DFT results

rhombohedral perovskite AlLaO3, under biaxial strain of -4.5% in the (0001) plane | r2SCAN+D3(BJ)-ATM | V/N: 10.1 Å³ per atom; vs measured: unstrained AlLaO3 (R-3c): volume = 10.85 Å³/atom (diffraction)
monoclinic Bi2Zn2SrBa3Sb2 (space group Pm) | r2SCAN+SOC | enthalpy of formation: -0.95 eV per atom
monoclinic Li2CsCl2I (space group P2_1/m) | DFT (r2SCAN) | average of the 7 shortest interatomic distances from the Li site: 2.815 Å
rhombohedral Pd4BaO8 (space group R-3m), cell parameters taken from BaNi4O8 | DFT (r2SCAN) | mean nearest-neighbour (NN) spacing: 2.019 Å | average of the 6 shortest interatomic distances from the Pd site: 2.020 Å
rhombohedral SnCs2S2O8 (space group R-3m) | DFT-PBEsol | enthalpy of formation: -1.72 eV per atom
rhombohedral ZnK2RbCsSb2 (space group R3m) | PBEsol+U | hole effective mass (harmonic mean over directions): 1.314 m_e
CaPtZnAl2 (space group I4mm) | DFT-PBEsol | enthalpy of formation: -0.64 eV per atom
rhombohedral ZnLaPO (space group R-3m) | DFT-PBEsol | m_e*: 0.25 m_e
rhombohedral Al4AuCaGe2 (space group R-3m) | r2SCAN-L (remark: doubtful: it includes the strain energy of another functional's geometry) | enthalpy of formation: -0.43 eV per atom
BaScSiF (space group P4/nmm), -1.5% biaxial strain in the (100) plane | HISS (remark: doubtful: the k-points may have missed a band edge, or a crossing of bands) | calculated VBM–CBM gap: 1.57 eV
tetragonal AuNi2Pt3 (space group P4/mmm) | DFT (r2SCAN) | density of states N(E) averaged over approximately E_F ± 0.2 eV: 0.832 states/eV per atom | spin polarization around the Fermi energy: -58.84 % | highest spin magnetic moment among all atomic sites: 1.028 Bohr magnetons
TiV2Mn3 (space group P4/mmm), on the lattice of TiNb2Mn3 | DFT (r2SCAN) (remark: doubtful) | magnetization M: 0.32 μ_B/atom